First-principles data

According to PET-OMAD-S (machine-learned potential), Pd2GeSi [Pmn21] has an average volume per atom of 15.2 A^3/atom. At the PET-OMAD-S+D3(BJ) (machine-learned potential) level, InS [R3m, rhombohedral] shows an average volume per atom of 24.5 A^3/atom. When InS (Pnnm) is measured, the volume is 23.29 Å³/atom (diffraction).